Cd2Zn2S3Se [P3m1], +1.2% uniaxial strain along [1-100] by PBEsol -> electron effective mass 0.12 m_e
Al$_2$PAs [#160], -0.5% biaxial strain in the (0001) plane by PET-MAD-S 1.6 (machine-learned potential) -> volume 22 Å³/atom
In$_7$CCl$_{12}$ [#148] by PET-MAD-S 1.6 (machine-learned potential) -> shear modulus (Hill average) 9.05 GPa, Young's modulus (Hill average) 24.23 GPa, elastic constant C11 36.37 GPa, elastic constant C12 16.84 GPa, elastic constant C13 18.57 GPa, elastic constant C33 45.94 GPa
BN [P-6m2], +1.5% biaxial strain in the (0001) plane by rev-vdW-DF2 (remark: doubtful) -> electron effective mass 0.82 m_e
SrBaHf2O6 [P4/mmm], +0.8% biaxial strain in the (110) plane by PBE0@PBE -> calculated band gap 6.0 eV
sulfur [#154], +1.5% biaxial strain in the (0001) plane, other dimensions held by PBEsol+D3 -> lowest optical phonon at the zone centre (negative if imaginary) 29.79 cm⁻¹
LuNbO4 [P-4m2] by PET-OMAD-S (machine-learned potential) (remark: without LO-TO splitting) -> highest zone-center phonon 592 cm-1
Mg$_2$GeSiO$_6$ [#146], -1.2% biaxial strain in the (0001) plane by PBEsol -> electron effective mass 0.41 m_e
Al$_3$In$_5$N$_8$ [#12], +0.5% biaxial strain in the (010) plane by PBEsol -> hole mass (harmonic mean over directions) 0.683 m_e, energy relative to the unstrained cell 0.676 meV/atom, mean in-plane stress, positive in tension 2.139 GPa
MoTaSe$_4$, two-dimensional crystal by PET-MAD-S 1.6 (machine-learned potential) (remark: without LO-TO splitting) -> highest zone-center phonon 317 cm-1
InCuLiS$_3$ [#44], at 6 GPa by PBE -> density of states within about 0.2 eV of the Fermi level 0.358 states/eV per atom
ilmenite-type MgGeO3 [R-3] by LDA -> calculated smallest direct gap 4.351 eV [expt.: MgGeO3 (Pbca): optical gap = 5.68 eV (polycrystal, 295 K, diffuse reflectance)]
Fe [I4/mmm] by PBE -> lattice constant a 2.419 Å, lattice constant c 3.680 Å, density 8.615 g/cm³, mean distance to the nearest neighbour 2.419 Å, shortest distance from Fe to its first shell of neighbours 2.419 Å, longest distance from Fe to its first shell of neighbours 2.512 Å [expt.: Fe (Im-3m): density = 7.874 g/cm³ (at STP)]
iron palladium [#166], -3% biaxial strain in the (10-10) plane by WC -> calculated band gap 0.0 eV
AlBNSb [#156], at 5 GPa by WC -> density of states within about 0.2 eV of the Fermi level 0.105 states/eV per atom
NiRbTlF$_4$ [#107] by PET-OMat-S (machine-learned potential) -> volume 17 Å³/atom
Al1 Ga1 In2 O6 [#8], +1% biaxial strain parallel to (100) by PBE -> energy relative to the unstrained cell 1.131 meV/atom, mean in-plane stress, positive in tension 1.677 GPa
In2GaP3 [Imm2] by PBEsol -> volume 24 Å³/atom
cubic CaZrO3 [Pm-3m], at 1.5 GPa by PBEsol -> electron effective mass 0.50 m_e
Au$_2$Mn [#139] by revPBE -> calculated band gap 0.0 eV
Ni$_2$PtIrSi$_4$ [#6], +1% uniaxial strain along [001], other dimensions held by MACE-MPA-0 (machine-learned potential) -> energy relative to the unstrained cell 1.009 meV/atom, uniaxial stress, positive in tension 2.373 GPa
NiPt [#166] by PBEsol -> Drude plasma energy (along c) 6.012 eV, resistivity times mean free path, ρλ (along c) 5.869 10⁻¹⁶ Ω m²
Sn3Ge5 [Pm] by r2SCAN -> volume 28 Å³/atom
ZrAl$_2$PbO$_6$ [#121] by rSCAN -> formation energy -2.8 eV/atom